Formula  Symmetry  System  Method  Remark  Result  expt.
tetradymite Bi2Te2S  -  [11-20] axis strained uniaxially by -3%  r2SCAN+rVV10  -  elastic strain energy 5.897 meV atom⁻¹; σ_uniaxial (tensile > 0) -1.996 GPa  -
Mg4Zn3Ga  P4/mmm  -  PBEsol  without LO-TO splitting  highest optical phonon frequency at Γ 235 cm^-1  -
titanium nitride  P63/mmc  starting prototype: NiAs  r2SCAN  -  phonon-limited basal-plane resistivity at room temperature 28.61 μΩ·cm; phonon-limited resistivity along the c axis at room temperature 9.547 μΩ·cm; EPC constant λ 0.350; electron mean free path at room temperature 6.907 nm  TiN (fcc, Fm-3m): resistivity = 21.7 μΩ cm (293 K); TiN (phase not stated): resistivity = 22 μΩ cm (ceramic, 293 K, sintered body)
Si6GeC5  P31m  +3% shear strain between [1-100] and [0001]  PBEsol  -  softest optical mode frequency at q = 0 (negative if unstable) 175.8 cm^-1  -
CsKSe  R-3m  -  r2SCAN+D4  -  ΔEf -1.3 eV/atom  -
BaSrAsBr  R3m  -  DSH  -  calculated min. direct gap 2.611 eV  -
SrPb3O4  Pm  -  HSE06  doubtful: it includes the strain energy of another functional's geometry  ΔEf -1.4 eV/atom  -
PbZn3S2Se2  Pm  -  HISS  -  softest optical mode frequency at q = 0 (negative if unstable) 37.18 cm^-1  -
rubidium tetrafluoromanganate(II)  I4/mmm  -  PBEsol  not the ground state  softest optical mode frequency at q = 0 (negative if unstable) 68.42 cm^-1  -
Hf3Si4C7  R3m  -  vdW-DF3-opt2  -  cell volume per atom 13 A^3/atom  -
Mo6Mn4CoPd  I4/mmm  -  PET-OMat-S (machine-learned potential)  -  ΔEf 0.1 eV/atom  -
CaAu2Si  R-3m  -  r2SCAN  -  cell volume per atom 21 A^3/atom  -
Sc2AlIn  Fm-3m  -  BEEF-vdW  -  C44 66.44 GPa; VRH Poisson's ratio 0.333  -
Mg2ZnCd3Se3Te3  Cm  -  HSE06  -  softest optical mode frequency at q = 0 (negative if unstable) 41.77 cm^-1  -
Ba2Ru2RhAuB4  C222  -  PET-OMat-S (machine-learned potential)  -  softest optical mode frequency at q = 0 (negative if unstable) 62.35 cm^-1  -
Y2ScInN4  Cmmm  P = 7.5 GPa  v2-sregTM  -  calculated E_gap 0.9 eV  -
ScHfIr2  C2/m  -  HSE06  -  cell volume per atom 17 A^3/atom  -
Ir2AgAuSn8  I4/mmm  under +4.5% shear between [001] and [100]  PBEsol  -  softest optical mode frequency at q = 0 (negative if unstable) 55.89 cm^-1  -
zinc-blende cadmium sulphide  -  [111] axis strained uniaxially by +1.6%  r2SCAN  -  cell volume per atom 26 A^3/atom  unstrained CdS (F-43m): volume = 24.81 Å³/atom (diffraction)
AlVO4  C2/m  -  r2SCAN0  -  calculated E_gap 5.4 eV  -
Y3Ag2Ga  P4/mmm  -  HSE06  -  softest optical mode frequency at q = 0 (negative if unstable) 67.99 cm^-1  -
ZrZn5  Cmmm  -  HSE06  -  cell volume per atom 16 A^3/atom  -
silicon carbide  P3m1  -  r2SCANh  -  calculated E_gap 2.7 eV  SiC (6H, P63mc): band gap = 3.0 eV (indirect)
Ge3Si7  R3m  -  HSE06  -  calculated E_gap 1.0 eV  Si0.7Ge0.3 (alloy, amorphous): optical gap = 1.5 eV (film, hydrogenated (a-SiGe:H), Tauc plot)
ZnIn3BiTe4  P1  -  r2SCAN  -  ΔEf -0.4 eV/atom  -
In3GaSb4  P-4m2  -  PET-OMAD-S (machine-learned potential)  -  Voigt–Reuss–Hill shear modulus 20.29 GPa; Young's modulus (Voigt–Reuss–Hill average) 52.39 GPa; C11 71.93 GPa; C12 17.07 GPa; C13 34.62 GPa; C33 59.68 GPa  -
AgCuSn  Pmc21  -  PBEsol  -  cell volume per atom 18 A^3/atom  -
Zr7Au  P4/mmm  fixed Nb7Au cell  PBEsol  -  resistivity ρ at 300 K 37 μΩ·cm  -
copper  -  [001] axis strained uniaxially by -1%  HSE06  -  electronic density of states near the Fermi level (within about 0.2 eV) 0.224 states/eV per atom; average Fermi velocity 14.53 10⁵ m/s  -
Li2Ga2Se3Te  C2  -  HSE06  -  volumetric mass density 4.312 g/cm3; average nearest-neighbour interatomic distance 2.477 Å; cell length a 12.52 Å; b lattice parameter 5.935 Å; lattice constant c 6.055 Å; angle between the a and c axes of the conventional cell 117.5 deg  -
iodine monobromide  P21/c  P = 3 GPa  r2SCAN+D3(BJ)  without LO-TO splitting  highest optical phonon frequency at Γ 231 cm^-1  -
ZrCuSi  P-6m2  -  rev-vdW-DF2  -  ΔEf -0.6 eV/atom  -